{"compound": "rhombohedral perovskite LaNiO3", "method": "HSE12", "largest spin moment on one atom [μB]": 1.293}
{"compound": "trigonal AsGa3NP", "space_group": "P3m1", "system": "V_Ga^0 center (site 4 of 6), 36-atom simulation cell", "method": "optPBE-vdW", "largest spin moment on one atom [μB]": 0.541}
{"compound": "monoclinic O5Ti2V", "space_group": "C2/c", "method": "r2SCAN+rVV10", "largest spin moment on one atom [μB]": 1.986}
{"compound": "rhombohedral AlCr2S6Sc", "space_group": "R3", "method": "r2SCAN", "largest spin moment on one atom [μB]": 2.907}
{"compound": "Ba2NiB2O6", "space_group": "C2/m", "system": "(010) surface, 7.9 Å film", "method": "rMS-RPBEl", "largest spin moment on one atom [μB]": 1.707}
{"compound": "cubic Br6Cs2Np", "space_group": "Fm-3m", "method": "PBEsol+SOC", "remark": "not the ground state; doubtful: the moment doesn't fit the electron count, so bands are partly filled on this k-mesh", "largest spin moment on one atom [μB]": 2.785, "largest orbital moment on one atom, in size [μB]": 3.263}
{"compound": "MnBiVO5", "space_group": "P-1", "method": "r2SCAN+rVV10", "largest spin moment on one atom [μB]": 4.225}
{"compound": "monoclinic OSn2Sr6", "space_group": "P21/c", "system": "V_Sr^0 center (site 2 of 3), 36-atom simulation cell", "method": "PBEsol", "largest spin moment on one atom [μB]": 0.027}
{"compound": "rhombohedral manganese(II) carbodiimide", "space_group": "R-3m", "method": "OFR2", "largest spin moment on one atom [μB]": 4.357}
{"compound": "trigonal Fe2Ga2S5", "space_group": "P-3m1", "system": "isolated sheet, 2 layers thick", "method": "v2-sregTM", "remark": "not the ground state", "largest spin moment on one atom [μB]": 3.442}
{"compound": "monoclinic Ba2O9V3", "space_group": "P21", "method": "HSE06", "remark": "doubtful: differences from other cells or methods may come from unequal k-meshes, smearings or other settings", "largest spin moment on one atom [μB]": 0.781}
{"compound": "orthorhombic Al12CdIn11N24", "space_group": "Amm2", "method": "r2SCAN", "remark": "doubtful: the moment doesn't fit the electron count, so bands are partly filled on this k-mesh", "largest spin moment on one atom [μB]": 0.192}
{"compound": "rhombohedral NiO3Pt", "space_group": "R-3", "system": "F_O center, 1/24 substitution", "method": "r2SCAN0", "remark": "not the ground state", "largest spin moment on one atom [μB]": 1.768}
{"compound": "huntite-type Al3B4ErO12", "method": "RS-DDH", "largest spin moment on one atom [μB]": 2.980}
{"compound": "monoclinic BrCaI2Rb", "space_group": "P21/m", "system": "S_Br center, 1/6 substitution", "method": "r2SCAN+D3(BJ)-ATM", "remark": "doubtful: the result may have an error that comes from the set-up or the analysis", "largest spin moment on one atom [μB]": 0.733}
{"compound": "trirutile O6Ta2V", "method": "Hartree-Fock", "remark": "not the ground state", "largest spin moment on one atom [μB]": 2.523}
{"compound": "CuNiO2", "system": "(100) film, about 7 Å thick (on the ordered crystal's own axes)", "method": "HSE06", "remark": "doubtful", "largest spin moment on one atom [μB]": 1.636}
{"compound": "LiNbO3-type ZnTiO3", "space_group": "R3c", "system": "Re substituting for Ti, 1 in 8", "method": "r2SCAN+rVV10", "remark": "doubtful: differences from other cells or methods may come from unequal k-meshes, smearings or other settings", "largest spin moment on one atom [μB]": 1.614}
{"compound": "tetragonal Ag3MnSe4", "space_group": "I-42m", "method": "HSE06", "largest spin moment on one atom [μB]": 3.857}
{"compound": "rhombohedral AlCr3Se8Zn2", "space_group": "R-3m", "method": "PBEsol", "largest spin moment on one atom [μB]": 2.879}
{"compound": "FeSO4", "space_group": "Pmn21", "method": "r2SCAN", "remark": "not the ground state", "largest spin moment on one atom [μB]": 3.556, "lab value": "FeSO4 (orthorhombic, Cmcm): ordered moment 4.1 μB (for Fe, 4.2 K)"}
{"compound": "tetragonal Cl2FHSr2", "space_group": "P-4m2", "system": "Se_Cl center, 1/16 substitution", "method": "HSE06", "remark": "doubtful: two programs disagree under PBEsol", "largest spin moment on one atom [μB]": 0.677}
{"compound": "Ti3MnO8", "space_group": "Cm", "method": "LDA", "largest spin moment on one atom [μB]": 2.776}
{"compound": "hexagonal AlGd3MgS7", "space_group": "P63", "method": "r2SCAN", "largest spin moment on one atom [μB]": 7.004}
{"compound": "hexagonal gadolinium oxysulphide", "space_group": "P-3m1", "method": "PBEsol", "largest spin moment on one atom [μB]": 6.853, "lab value": "ordered moment 6.78 μB (powder, for Gd, 1.8 K, magnetisation plateau above 12 T)"}
{"compound": "orthorhombic Cu2O4SnZn", "space_group": "Pmm2", "method": "rVV10", "largest spin moment on one atom [μB]": 0.507}
{"compound": "RuCoPbO6", "space_group": "P312", "method": "HSEsol", "largest spin moment on one atom [μB]": 0.948}
{"compound": "trigonal ordered Ga0.5Al0.5As", "space_group": "P3m1", "system": "V_Ga^0 center (site 1 of 3), 48-atom simulation cell", "method": "LDA", "largest spin moment on one atom [μB]": 0.444}
{"compound": "trigonal Ba5Co5O14", "space_group": "P-3m1", "method": "r2SCAN+rVV10", "largest spin moment on one atom [μB]": 2.896}
{"compound": "antarcticite (CaCl2H12O6)", "system": "N_O center (3-fold site), 1/12 substitution", "method": "DD-RSH-CAM", "remark": "doubtful: the result may have an error that comes from the set-up or the analysis", "largest spin moment on one atom [μB]": 0.320}
{"compound": "trigonal MnO6SrTe", "space_group": "P312", "method": "mTASK", "largest spin moment on one atom [μB]": 3.159}
{"compound": "A-gadolinium sesquioxide(11-20) slab", "system": "slab thickness = 7.4 Å", "method": "HISS", "largest spin moment on one atom [μB]": 6.904}